Computed values

Within LDA+SOC, hafnium substituting for tantalum (HfTa) (next to 4 Nb and 4 Ta) in ordered Ta<sub>0.5</sub>Nb<sub>0.5</sub> (space group P4/nmm, tetragonal) (25% Hf substitution) is found to have a density of states within about 0.4 eV of the Fermi level of 1.446 states/eV per atom.
The (11-20) surface of ilmenite-type MgGeO3 (space group R-3) (9.9 Å film) was studied in HSE06@PBE, where its computed band gap equals 4.36 eV. Experimentally, bulk MgGeO3 (Pbca) has an optical gap of 5.68 eV (polycrystal, 295 K, diffuse reflectance).
Within PBEsol, a freestanding sheet of 3R-WS<sub>2</sub> (2-layer slab) (remark: doubtful) is found to have an electron affinity of 3.97 eV.
ordered ZnSe<sub>0.5</sub>Te<sub>0.5</sub> (space group P3m1, trigonal) was studied in Stillinger-Weber (force field), where its volume equals 25.6 Å³ per atom.
α-Al<sub>2</sub>O<sub>3</sub> (space group R-3c, rhombohedral) was studied in LDA, where its computed band gap equals 6.06 eV. In experiments on Al2O3 (R-3c), the band gap is 8.8 eV (α (sapphire)).
In2AlP2As (space group P3m1) was studied in r2SCANh, where its computed widest gap near the Fermi level equals 1.638 eV and its computed gap between filled and empty levels equals 1.638 eV.
Within LDA+U, neutral rhodium on the manganese site (RhMn) in spinel MnRh<sub>2</sub>O<sub>4</sub> (periodic cell with 28 atoms) is found to have a net spin moment of the cell of 2 μB and a largest spin moment on one atom of 4.523 μB.
A (10-10)-oriented surface of AlN (10.8 Å thick film) was studied in r2SCAN, where its electron affinity equals 2.74 eV. Measurements on AlN (wurtzite, P63mc) find an electron affinity of 1.9 eV (298 K).
A neutral vacancy on the arsenic sublattice (VAs) (site 1 of 6) in ordered In<sub>0.5</sub>Al<sub>0.5</sub>As (space group P1, triclinic) (24-atom supercell, elemental reference states) was studied in r2SCAN, where its defect formation energy equals 3.85 eV.
A (11-20)-oriented surface of Li<sub>2</sub>NbBiO<sub>6</sub> (space group R-3, rhombohedral) (5.2 Å thick film) was studied in HSE06@PBE, where its computed band gap equals 2.70 eV.
Hydrogen substituting for oxygen (HO) (site 1 of 2) in ScCu<sub>2</sub>InO<sub>4</sub> (space group C2/m, monoclinic) (biaxially strained by -0.75% in the ordered crystal's own (001) plane, 1 out of 16) was studied in PBE, where its computed widest gap near the Fermi level equals 0.920 eV and its computed gap between filled and empty levels equals 0.000 eV.
Cu<sub>3</sub>TaS<sub>2</sub>Te<sub>2</sub> (space group Cmm2, orthorhombic) was studied in LDA, where its computed band gap equals 1.09 eV.
Within PBEsol, the neutral gallium self-interstitial (Ga<sub>i</sub>) in ordered Ga<sub>0.5</sub>Al<sub>0.5</sub>P (space group R3m, rhombohedral) (28-atom supercell, elemental reference states) (remark: doubtful: it includes the strain energy of another functional's geometry) is found to have a defect formation energy of 3.13 eV.
A (100)-oriented surface of ordered Sn<sub>0.25</sub>Ge<sub>0.75</sub> (space group Pmn2<sub>1</sub>, orthorhombic) (8.4 Å film with H-terminated surfaces) was studied in PBE, where its ionization potential equals 4.74 eV.
Within LDA, bismuth substituting for selenium (BiSe) in beta-InSe (1 out of 16) (remark: doubtful) is found to have a net spin moment of the cell of 0.141 μB and a largest spin moment on one atom of 0.060 μB.
Within EAM (force field), a (111)-oriented surface of Fe (space group Fm-3m, cubic) (5.9 Å thick film) is found to have a surface energy of 1.25 J/m². In experiments on Fe (Im-3m), the mean surface energy is 2.1 J/m² (generally measured just below the melting point).
Within r2SCAN, a neutral vacancy on the indium sublattice (VIn) (4-fold site) in BaSrIn<sub>2</sub>O<sub>5</sub> (space group Cc, monoclinic) (36-atom supercell, elemental reference states) (remark: doubtful: it includes the strain energy of another functional's geometry) is found to have a defect formation energy of 7.53 eV.
Within PBE, substitutional cobalt (CoMn) in Mn (space group Fm-3m, cubic) (1 out of 27) (remark: doubtful) is found to have a density of states within about 0.4 eV of the Fermi level of 1.466 states/eV per atom.
A (110)-oriented surface of CsCl-type CoFe (12.1 Å thick film) was studied in WC (remark: doubtful: it includes the strain energy of another functional's geometry), where its surface energy equals 2.82 J/m².
MgCdCr4Se8 (space group F-43m) was studied in PBEsol, where its density equals 5.374 g/cm³, its mean distance to the nearest neighbour equals 2.524 Å, its lattice constant a equals 10.65 Å, its mean distance from Cd to its 4 nearest neighbours equals 2.592 Å and its mean distance from Mg to its 4 nearest neighbours equals 2.554 Å.
A (110)-oriented surface of BC8 Ge (4.9 Å film with H-terminated surfaces) was studied in LDA (remark: doubtful: it includes the strain energy of another functional's geometry), where its surface energy relative to the bulk and H2 molecules equals 0.077 J/m².
Within PBE, ordered FeS<sub>0.5</sub>Se<sub>0.5</sub> (space group P4mm, tetragonal) is found to have a density of states within about 0.2 eV of the Fermi level of 0.635 states/eV per atom and a mean Fermi velocity of 2.742 10⁵ m/s.
ordered LuTa<sub>0.5</sub>Nb<sub>0.5</sub>O<sub>4</sub> (space group P2, monoclinic) was studied in mBJ, where its hole mass (harmonic mean over directions) equals 2.463 m_e.
W<sub>2</sub>MoS<sub>6</sub> (space group Cm, monoclinic) was studied in PBE+D3(BJ), where its computed smallest direct gap equals 1.417 eV.